First-principles data

When Ga1.5Al0.5O3 (alloy, monoclinic beta, C2/m) is measured, the band gap is 5.15 eV (film, XPS energy loss onset). HSE06@PBE gives a neutral vacant O site (site 4 of 6) in monoclinic ordered Ga1.5Al0.5O3 in Cm, monoclinic (simulation box of 30 atoms) a calculated largest eigenvalue gap in the neighborhood of the Fermi level of 3.349 eV and a calculated energy gap between occupied and unoccupied states of 3.349 eV.

r2SCAN+SOC gives SrMg2N2 in P-3m1 a calculated largest eigenvalue gap in the neighborhood of the Fermi level of 2.412 eV and a calculated energy gap between occupied and unoccupied states of 2.412 eV.

r2SCAN+rVV10 predicts that a 2D slab of trigonal H2CoO2 in P-3m1, trigonal (1 monolayer) has an E_vac − EF of 1.85 eV.

SevenNet-l3i5 (machine-learned potential) predicts that Au2Ag5PdIn2 in Pm has a V/N of 18.9 Å^3/atom.

Experiment gives ZrSiO4 (I41/amd) a volume of 10.99 Å³/atom (diffraction). PBEsol predicts that monoclinic zirconium silicate (ZrSiO4) in P2, monoclinic has a V/N of 15.7 Å^3/atom.

PBEsol predicts that the (11-20) facet of trigonal Ga2AlBAs4 in P3m1, trigonal (t_film = 5.8 Å) has an EA of 4.90 eV.

PW91 predicts that trigonal ordered InP0.5Sb0.5 in P3m1, trigonal has an average DOS within approximately ±0.2 eV of the Fermi level of 0.046 states/eV per atom.

r2SCAN predicts that MgHgSeTe in P3m1 has a cell length a of 4.475 Å and a cell parameter along the c axis of 7.249 Å.